r2SCAN meta-GGA predicts that Li2WO4-I has a formation energy of -2.42 eV per atom. In experiments on Li2WO4 (R-3), the formation enthalpy is -1603.7 kJ/mol (hexagonal, 298 K). r2SCAN meta-GGA predicts that orthorhombic Cs2CuCl4 in Pnma, orthorhombic has a formation energy of -1.66 eV per atom. rev-vdW-DF2 predicts that β-CdTeO3 in Pnma has a formation energy of -1.21 eV per atom. Measurements on CdTeO3 (amorphous) find a formation enthalpy of -618 kJ/mol. B3LYP predicts that orthorhombic BaMnF4 in Cmc21, orthorhombic has a formation energy of -3.62 eV per atom. revPBE gives gamma-CuTi-type TiAg a formation energy of -0.07 eV per atom. As measured, it has a formation enthalpy of -3.199 kJ/mol (powder, direct synthesis calorimetry). r2SCAN+D4 gives cubic LaIr2 in Fd-3m, cubic a formation energy of -0.78 eV per atom. DFT (PBEsol) predicts that tetragonal TmAu2 in I4/mmm, tetragonal has a formation energy of -0.91 eV per atom. HSEsol gives orthorhombic CsCuZrS3 in Cmcm, orthorhombic a formation energy of -1.49 eV per atom. PBE0 predicts that C15 NbCr2 has a formation energy of 0.70 eV per atom. As measured, it has a formation enthalpy of -5 kcal/mol (298 K). DFT-LDA predicts that thenardite (Na2SO4) has a formation energy of -2.10 eV per atom. As measured, it has a formation enthalpy of -1387.1 kJ/mol (orthorhombic, 298 K). PBE0 gives clinopyroxene CaFeSi2O6 a formation energy of -2.77 eV per atom. Measurements on it find a formation enthalpy of -2838.8 kJ/mol (hedenbergite, 298.15 K). vdW-DF2 gives GdFeO3 perovskite a formation energy of -2.69 eV per atom. In the lab, it shows a formation enthalpy of -1370 kJ/mol (compiled experimental thermochemistry). r2SCAN+rVV10 predicts that tetragonal BiOI in P4/nmm, tetragonal has a formation energy of -1.10 eV per atom. revPBE gives orthorhombic BaDy2CuO5 in Pnma, orthorhombic a formation energy of -2.53 eV per atom. revTPSS gives orthorhombic PbB4O7 in Pmn21, orthorhombic a formation energy of -2.25 eV per atom. When it is measured, the formation enthalpy is -2858 kJ/mol, or -2.468 eV/atom (298 K). r2SCAN meta-GGA gives atokite (Pd3Sn) a formation energy of -0.50 eV per atom. RPBE predicts that YNiGe3 in Cmmm has a formation energy of -0.55 eV per atom. HSEsol gives monoclinic WAl4 in Cm, monoclinic a formation energy of -0.19 eV per atom. r2SCAN meta-GGA predicts that rock-salt YbSe in Fm-3m has a formation energy of -2.20 eV per atom. When it is measured, the formation enthalpy is -2.3004 eV/atom (298 K). vdW-DF2 predicts that C15 YIr2 in Fd-3m, cubic has a formation energy of -0.91 eV per atom. In experiments on it, the formation enthalpy is -178 kJ/mol, or -0.616 eV per atom (give or take 0.029, by direct-synthesis calorimetry). DFT-LDA predicts that hexagonal YAlO3 in P63/mmc has a formation energy of -3.61 eV per atom. Experimentally, YAlO3 (perovskite, Pnma) has a formation enthalpy of -1813.4 kJ/mol (298 K). PBE+D3 predicts that orthorhombic LuNi in Pnma, orthorhombic has a formation energy of -0.48 eV per atom. In experiments on LuNi (Pnma), the formation enthalpy is -95 kJ/mol (give or take 0.023, by high-temperature direct synthesis calorimetry). HSEsol gives Zr2Co in I4/mcm a formation energy of -0.12 eV per atom. Experimentally, it has a formation enthalpy of -79.3 kJ/mol (by direct synthesis calorimetry). rev-vdW-DF2 gives monoclinic RhSi in P21/c, monoclinic a formation energy of -0.78 eV per atom. As measured, RhSi (P213) has a formation enthalpy of -122.17 kJ/mol.